LaCuAl₃ (space group I4mm, #107) was studied in r²SCAN, where its lowest optical-branch frequency at the BZ center (negative for an imaginary mode) equals 109.8 cm-1.
Hf₃GeC (space group Cmcm, #63) was studied in PBEsol, where its Debye temperature derived from elastic moduli equals 368.5 K.
Within PBEsol, Sr₅CaAg₄In₂ (space group C2/m, #12) is found to have a Debye temperature derived from elastic moduli of 187.6 K.
Within HSE06, ZrMoSi₄C₆ (space group Pmm2, #25) is found to have a calculated energy band gap of 0.0 eV.
YHBr2 (space group P63/mmc) (+1.2% biaxial strain in the (0001) plane) was studied in PET-MAD-S 1.6+D3(BJ) (machine-learned potential) (remark: without LO-TO splitting), where its top zone-centre optical mode equals 1098 cm-1.
Within r²SCAN, Ir₃Au (space group Cmmm, #65) (same cell size and shape as Pt₃Au) (remark: doubtful) is found to have a mean carrier speed at the Fermi energy of 3.304 10⁵ m/s.
Within r²SCAN, VAg₂ (space group P6/mmm, #191) (remark: not the ground state; doubtful) is found to have a ΔEf of 0.5 eV per atom.
Cd₅SeTe₄ (space group Imm2, #44) was studied in r²SCAN, where its ΔEf equals -0.6 eV per atom.
TaWSe2Te2 (space group P3m1) (-0.5% biaxial strain in the (0001) plane) was studied in rVV10, where its cell volume per atom equals 25 Å3/atom.
Co₂HfGa (space group P4/mmm, #123) (ε_biax = +3% in the (001) plane) was studied in HSE06 (remark: doubtful: the cells may be in different spin or electronic states, so their differences needn't come from the stated change), where its total energy per atom referenced to zero strain equals -206.7 meV/atom.
bismuth orthoarsenate (space group I4₁/a, #88) was studied in SCAN+rVV10, where its calculated lowest direct bandgap equals 3.443 eV.
Within HSE06, AgAl2S3I (space group Cm) (remark: without LO-TO splitting) is found to have a top zone-centre optical mode of 465 cm-1.
Within DD-r2SCANH, BaHfN₂ (space group P4/nmm, #129) is found to have a calculated energy band gap of 2.5 eV. In experiments on it, the band gap is 2.17 eV (polycrystal, optical absorption edge).
Zr₂ScFe₃Pt₆ (space group C2/m, #12) was studied in PBEsol, where its energy of mixing ΔE_mix (reference states: ScFePt₂ and ZrFePt₂, both in space group P4/mmm) equals -6.517 meV/atom, its Voigt-Reuss-Hill Poisson ratio ν_VRH equals 0.282, its speed of sound (longitudinal, polycrystalline) equals 4.984 km s⁻¹, its shear sound speed (polycrystalline) equals 2.745 km s⁻¹ and its Debye temperature derived from elastic moduli equals 369.1 K.
Ba₂ScZrO₆ (space group Fm3̄m, #225) was studied in PBEsol, where its cell volume per atom equals 15 Å3/atom.
KLi2P (space group R3m) was studied in PBEsol (remark: without LO-TO splitting), where its top zone-centre optical mode equals 469 cm-1.
Within PBEsol, VAu₄ (space group I4/mmm, #139) is found to have a K0 of 182 GPa.
Within vdW-DF-C09, NaLi₂YP₂ (space group P3̄m1, #164) is found to have a cell volume per atom of 17 Å3/atom.
Within HSE06, Zr₃P₄ (space group R3̄m, #166) is found to have a calculated energy band gap of 0.0 eV.
Ta₃Tl (space group P4/mmm, #123) (at 3 GPa) was studied in r²SCAN, where its unit-cell parameter a equals 3.433 Å, its length of lattice vector c equals 6.319 Å, its mass per unit volume equals 16.66 g cm⁻³, its nearest-neighbor distance averaged over all atoms equals 2.864 Å, its shortest Tl–X distance (X in the first shell) equals 2.966 Å and its longest center-to-vertex distance in the Tl coordination polyhedron equals 3.433 Å.
MnCo₅Pt₂ (space group I4/mmm, #139) was studied in MGGAC, where its density of states N(E) averaged over approximately EF ± 0.4 eV equals 0.479 states/eV per atom, its spin polarisation in the vicinity of the Fermi level equals -39.37 % and its largest on-site spin moment equals 3.692 Bohr magnetons.
Within TM, Ac₂YTl₃Te₆ (space group C2/m, #12) (ε_biax = -1% in the (010) plane) is found to have a calculated lowest direct bandgap of 1.595 eV.
CoPdNi₄ (space group P3m1, #156) (ε_[112̄0] = -1.2%, uniaxial) was studied in SCAN+rVV10, where its calculated energy band gap equals 0.0 eV.
Within PBEsol, NbNi (space group P2₁/m, #11) is found to have a lowest optical-branch frequency at the BZ center (negative for an imaginary mode) of 98.65 cm-1, an electron-phonon mass enhancement parameter λ of 0.651 and a mean free path le of conduction electrons at 300 K of 2.835 nm.